crystal  symmetry  case  lab value  method  volume [Å³ per atom]
Ti7Nb8PdC16  P-1  -  -  DFT-r2SCAN  11
Ag2CdGeTe2Se2  C2  -  -  r2SCAN+rVV10  29
triclinic Ca2La2MgO12Ti3  P1  -  -  DFT-r2SCAN  12
cubic GaIn7Sb8  F-43m  -  -  r2SCAN+rVV10  34
tetragonal Cr5Si3  I4/mcm  -  volume 12.18 Å³/atom (diffraction)  DFT-r2SCAN  12
monoclinic Cu16O24Sr7Ti  C2  -  -  r2SCAN+U  13
CaCd4Te5  P3m1  -  -  DFT-PBEsol  36
Th3AsN3  R-3  -  -  DFT-r2SCAN  22
triclinic In24NiS36Si11  P1  -  -  r2SCAN+rVV10  25
monoclinic Cr5W11  Pm  -  -  DFT-PBEsol  14
tetragonal Fe14InSi  P4/mmm  -  -  DFT-r2SCAN  12
cubic Cu64F  F-43m  spin polarization neglected  -  DFT-r2SCAN  12
LuCuS2  P3m1  -  LuCuS2 (Pnma): volume 20.06 Å³/atom (diffraction)  DFT-r2SCAN  19
tetragonal GaNiTa4  P4/mcc  -  -  DFT-r2SCAN  16
orthorhombic Al2O5V  Cmcm  -  -  DFT-r2SCAN  10
Ba3MgTa2O9  P-3m1  -  volume 13.65 Å³/atom (diffraction)  DFT-r2SCAN  14